Simulation summary

Formula	Symmetry	System	Functional	Remark	Result	observed
Na$_{2}$CuF$_{4}$	P2$_{1}$/c, #14	-	DFT-LDA	-	magnetic moment 0.14 μB per atom	-
TiO$_{2}$	Pnma, #62	(001) surface plane, 9.0 Å film	PBEsol+U	doubtful: it includes the strain energy of another functional's geometry	surface energy 0.84 J m⁻²	TiO2 (rutile, P42/mnm): mean surface energy = 2.2 J/m² (calorimetry)
orthorhombic Bi2Se3	Pnma	(100) surface, 11.7 Å film	HSE06@PBE	-	electron affinity (EA) 4.19 eV	-
AuAg	R-3m, #166	-	GGA-PBEsol	doubtful: it includes the strain energy of another functional's geometry	formation enthalpy -0.02 eV per atom	Ag0.5Au0.5 (alloy, Fm-3m): formation enthalpy = -0.95 kcal/mol (solid solution)
SiGe	P6$_{3}$/mmc, #194	(0001) surface plane, 19.3 Å film, hydrogen-capped	optB88-vdW	-	electron affinity (EA) 3.87 eV	-
AlBN$_{2}$	R3m, #160	neutral aluminum vacancy, 28-atom cell	DFT-LDA	-	calculated width of the largest electronic gap close to E$_{F}$ 2.619 eV; calculated energy gap between occupied and unoccupied states 0.503 eV	-
InBNSb	R3m, #160	neutral nitrogen vacancy, 28-atom cell	GGA-PBEsol	-	D(E) averaged from about 0.4 eV below to about 0.4 eV above E$_{F}$ 0.154 states/eV per atom	-
SnGeSTe	R3m, #160	phosphorus-on-tellurium substitution, 1 in 7	GGA-PBEsol	-	substitution energy E$_{sub}$ 0.74 eV	-
Cd2ZnSTe2	Cm	-	GGA-PBE	-	volume per atom 30.3 Å3/atom	-
CsAlBr$_{4}$	Pnma, #62	neutral bromine interstitial, 24-atom cell, from the pure elements	PET-OMat-S (machine-learned potential)	-	formation enthalpy 0.60 eV	-
rhombohedral ZnIn2S4	R3m	-	rVV10	-	calculated electronic band gap 0.23 eV	optical gap = 2.99 eV (from a fit that assumes a direct allowed transition, at 91 K, by optical absorption, on a single crystal)
Sc$_{6}$AlIn$_{3}$N$_{10}$	Pm, #6	-	PET-MAD-S 1.6 (machine-learned potential)	-	formation enthalpy -1.42 eV per atom	-
K$_{4}$Cl$_{3}$Br	R-3m, #166	calcium-on-potassium substitution (next to 6 Cl), under +1% of biaxial strain in the (0001) plane ({111} on the underlying cubic axes), 1 in 16	GGA-PBEsol	doubtful	substitution energy E$_{sub}$ 1.07 eV	-
eta-TiNi3	P63/mmc	(0001) surface, 10.4 Å film	r²SCAN+rVV10	-	work function φ 5.20 eV	-
NiAs-type NiBi	-	neutral nickel vacancy, 32-atom cell	r²SCAN	-	D(E) averaged from about 0.4 eV below to about 0.4 eV above E$_{F}$ 0.612 states/eV per atom	-
CsB$_{3}$H$_{3}$	Fm-3m, #225	-	GGA-PBEsol	-	static dielectric constant 5.4	-
B1 CsF	-	(110) surface plane, 17.1 Å film	r²SCAN	-	ionization potential (IP) 5.46 eV	-
ilmenite CdSnO$_{3}$	R-3, #148	(11-20) surface plane, 8.2 Å film	PBE0	-	ionization potential (IP) 8.18 eV	-
WMoSi$_{4}$	-	(100)-oriented slab, about 8 Å thick ({001} on the underlying tetragonal axes), with As for the outermost Si	GGA-PBEsol	-	work function φ 4.80 eV	-
In2AsSb	P3m1	neutral In vacancy (next to 3 As and 1 Sb), under +1% of biaxial strain in the (0001) plane, 36-atom cell	revPBE	-	calculated energy gap between occupied and unoccupied states 0.000 eV	-
PbCdS$_{2}$	R-3m, #166	(11-20) surface plane, 4.0 Å film	GGA-PBEsol	-	ionization potential (IP) 5.14 eV	-
YTaO4	P21/c	-	MACE-MPA-0+D3(BJ) (machine-learned potential)	-	volume per atom 12.6 Å3/atom	YTaO4 (P2/c): volume = 12.21 Å³/atom (diffraction)
ZnAl$_{6}$SiN$_{8}$	Pm, #6	neutral aluminum vacancy (site 1 of 4), 32-atom cell	revPBE	-	total spin magnetic moment of the cell 3.001 μB; maximum local spin moment 0.522 μB	-
K$_{2}$MgNiF$_{6}$	P4/mmm, #123	-	optB86b-vdW+U	doubtful: it includes the strain energy of another functional's geometry	mixing enthalpy with respect to Pm-3m KNiF$_{3}$ and Pm-3m KMgF$_{3}$ -2.787 meV atom⁻¹	-